Simulation summary

Compound  Symmetry  System  Functional  Remark  Result  observed
Zn2Mo3O8  P63mc  -  PBE  -  calculated band-gap energy 1.67 eV  band gap = 1.9 eV
Mn3Al2Si3O12 garnet  -  -  r2SCAN+D4  -  unit-cell edge length a 11.580 Å  a = 11.615 Å (261 K, diffraction)
B2 RuGa  -  -  BEEF-vdW  -  magnetization M 0.00 μB per atom  -
antifluorite potassium selenide  -  -  r2SCAN0  -  calculated minimum direct band gap 4.00 eV  -
cubic silicon hexaboride  -  -  r2SCAN+D4  -  calculated minimum direct band gap 0.79 eV  SiB6 (Pnnm): band gap = 0.5 eV (approximate)
cubic tin monotelluride  -  -  HSE06  -  ΔEf -0.27 eV atom⁻¹  formation enthalpy = -59.4 kJ/mol
Cd4As2Br3  Pa-3  after r2SCAN+rVV10 structural relaxation  PBE0  -  calculated band-gap energy 2.52 eV  -
niobium pentafluoride  C2/m  -  PBE0  it relaxed far from the starting structure  calculated band-gap energy 8.00 eV  -
NaCl-type rubidium bromide  -  -  PET-MAD, Reuss's bound at 300 K, on a structure that the potential relaxed and DFT didn't  -  K0 11 GPa  bulk modulus = 13.8 GPa
C15 NbCr2  Fd-3m  -  revPBE  -  magnetization M 0.00 μB per atom  -
CsInCl3  I4/m  -  r2SCAN  -  calculated band-gap energy 2.26 eV  optical gap = 2.9 eV (charge-ordered distorted double perovskite, 300 K, optical absorbance in diamond anvil cell)
Ni2Si  Pnma  -  OFR2  -  unit-cell edge length a 4.939 Å; b 3.692 Å; unit cell dimension c 6.997 Å  a = 4.99, b = 3.72, c = 7.06 Å (diffraction, on the paper's own axes)